When ordered Sn₀.₅Ge₀.₅ScSbS₄ (space group #21) (+3% (001) biaxial strain) is calculated with DFT-PBEsol, the atomic volume is 22.9 Å^3/atom.
We ran SevenNet-l3i5+D3(BJ) (machine-learned potential) on TiNa₃F₈ (space group #63) and found that its atomic volume is 14.3 Å^3/atom.
We ran RPBE on CuCo₂ (space group #123) and found that its atomic volume is 14.3 Å^3/atom.
We ran SevenNet-0 (machine-learned potential) on zinc blende Si₀.₅Ge₀.₅ (space group #216) and found that its atomic volume is 21.9 Å^3/atom.
When PbGeC₂ (space group #156) is calculated with PET-MAD-S 1.6 (machine-learned potential), the atomic volume is 15.1 Å^3/atom.
When CoRh (space group #187) (+1.2% (101̄0) biaxial strain) is calculated with SevenNet-l3i5 (machine-learned potential), the atomic volume is 12.7 Å^3/atom.
We ran DFT (LDA) on B2NP (space group P-3m1) and found that its atomic volume is 7.5 Å^3/atom.
When luzonite-type In₀.₂₅Ga₀.₇₅P is calculated with DFT-PBEsol, the atomic volume is 21.3 Å^3/atom.
We ran DFT-PBEsol on Al₃Ni₂Y (space group #191) (-1.5% (112̄0) biaxial strain) and found that its atomic volume is 15.2 Å^3/atom.
We ran PET-OMat-S (machine-learned potential) on In2GaPAs2 (space group Immm) (at 2 GPa) and found that its atomic volume is 21.0 Å^3/atom.
When WBi₂Te₆ (space group #148) (under 1.5 GPa) is calculated with DFT-PBE, the atomic volume is 31.3 Å^3/atom.
When FeMnAs (space group #129) (+1% (001) biaxial strain) is calculated with PET-OMat-S (machine-learned potential), the atomic volume is 13.8 Å^3/atom. In experiments on unstrained FeMnAs (P4/nmm), the volume is 14.00 Å³/atom (diffraction).
When AgYCs₂Cl₆ (space group #225) is calculated with PET-OMat-S (machine-learned potential), the atomic volume is 31.9 Å^3/atom.
When V₂Tl₄O₇ (space group #164) is calculated with PET-MAD-S 1.6 (machine-learned potential), the atomic volume is 18.4 Å^3/atom. Experiment gives it a volume of 18.17 Å³/atom (293 K, diffraction).
When CuSn₂ (space group #225) is calculated with DFT-PBE, the atomic volume is 23.1 Å^3/atom.
We ran DFT-r2SCAN on A15 V3Ge (space group Pm-3n) (-3% biaxial strain in the (001) plane) and found that its atomic volume is 12.9 Å^3/atom. Measurements on unstrained V3Ge (Pm-3n) find a volume of 13.61 Å³/atom (diffraction).
We ran MACE-MPA-0 (machine-learned potential) on ordered In₀.₅Ga₀.₅Sb (space group #8) and found that its atomic volume is 33.0 Å^3/atom.
We ran DFT-PBE on SnLi₂BaSe₄ (space group #82) and found that its atomic volume is 29.8 Å^3/atom.
When NaCl-type SnSb is calculated with DFT (LDA), the atomic volume is 27.6 Å^3/atom. As measured, it has a volume of 28.79 Å³/atom (diffraction).
We ran DFT (LDA) on ordered Sr₀.₅Ca₀.₅HfO₃ (space group #123) and found that its atomic volume is 13.3 Å^3/atom.
We ran DFT-PBE on Ga3AlP3As (space group Cm) (+1.5% biaxial strain in the (010) plane) and found that its atomic volume is 22.3 Å^3/atom.
We ran DFT-PBE on CuSiP₂ (space group #122) and found that its atomic volume is 18.2 Å^3/atom.
When CdPb₂H₆ (space group #139) is calculated with rev-vdW-DF2, the atomic volume is 13.1 Å^3/atom.
We ran DFT-PBEsol on CuNaClI (space group #123) and found that its atomic volume is 23.1 Å^3/atom.